{"compound": "1T-PtS2", "system": "P = 3 GPa", "method": "rev-vdW-DF2", "atomic volume [Å3/atom]": 17, "experimental value": "PtS2 (P-3m1) at ambient pressure: volume = 18.26 Å³/atom (diffraction)"}
{"compound": "AgCuHgSnS4", "space_group": "I-4", "method": "AM05", "remark": "doubtful: it includes the strain energy of another functional's geometry", "formation energy per atom [eV atom⁻¹]": -0.2}
{"compound": "Li3TaO4", "space_group": "C2/m", "system": "(001) biaxial strain, ε = +1%", "method": "GGA-PBEsol", "remark": "without LO-TO splitting", "highest Γ-point phonon frequency [cm⁻¹]": 744}
{"compound": "AlZr2Sn", "space_group": "I4/mmm", "method": "DFT-LDA", "formation energy per atom [eV atom⁻¹]": -0.5}
{"compound": "Y2Ag2Ga", "space_group": "Cmmm", "method": "HSE", "formation energy per atom [eV atom⁻¹]": -0.4}
{"compound": "In3GaAsBi3", "space_group": "R3m", "method": "HISS", "atomic volume [Å3/atom]": 33}
{"compound": "zinc-blende SrO", "method": "r²SCAN", "remark": "doubtful: two programs disagree under PBEsol", "mean nearest-neighbour distance [Å]": 2.424, "a [Å]": 5.597, "mean Sr-site bond distance (CN = 4) [Å]": 2.424}
{"compound": "AgCuZnGeTe4", "space_group": "I-4", "system": "under biaxial strain of +1.5% in the (001) plane, other dimensions fixed", "method": "r²SCAN", "density of states N(E) averaged over approximately E_F ± 0.2 eV [states/eV per atom]": 0.080, "ΔE vs. the undeformed cell [meV/atom]": 4.240, "average in-plane stress (σ_xx + σ_yy)/2 (tensile > 0) [GPa]": 1.504}
{"compound": "Sc7AlN8", "space_group": "P4/mmm", "method": "GGA-PBEsol", "lowest zone-centre optic mode frequency (negative when imaginary) [cm⁻¹]": -31.65}
{"compound": "ordered In0.25Ga0.25Al0.5P", "space_group": "P-42m", "system": "uniaxial [001] strain of +2.4%, laterally clamped", "method": "DD-r2SCANH", "calculated minimum vertical band gap [eV]": 2.305}
{"compound": "MnFe2ZnN", "space_group": "P4/mmm", "system": "under biaxial strain of +2% in the (110) plane, other dimensions fixed", "method": "DFT-LDA", "density of states N(E) averaged over approximately E_F ± 0.2 eV [states/eV per atom]": 1.142, "near-E_F spin polarization [%]": -20.84, "maximum local spin moment [μ_B]": 2.541}
{"compound": "Sr2Ca4TeSe5", "space_group": "C2", "method": "r2SCAN+D3(BJ)", "remark": "doubtful: it includes the strain energy of another functional's geometry", "formation energy per atom [eV atom⁻¹]": -2.3}
{"compound": "Al2Ga3BP6", "space_group": "Pmm2", "method": "r²SCAN", "ρ_calc [g/cm³]": 3.383, "mean nearest-neighbour distance [Å]": 2.288, "a [Å]": 3.734, "unit cell dimension b [Å]": 3.735, "c [Å]": 16.18, "mean Al-site bond distance (CN = 4) [Å]": 2.342}
{"compound": "KHI2", "space_group": "P6_3/mmc", "method": "GGA-PBEsol", "formation energy per atom [eV atom⁻¹]": -0.9}
{"compound": "SrRu2P2", "space_group": "I4/mmm", "method": "LAK", "density of states N(E) averaged over approximately E_F ± 0.2 eV [states/eV per atom]": 0.322}
{"compound": "Cs2Ag2ZrS3Se", "space_group": "P1", "method": "MACE-MPA-0 (machine-learned potential)", "bulk elastic modulus [GPa]": 22}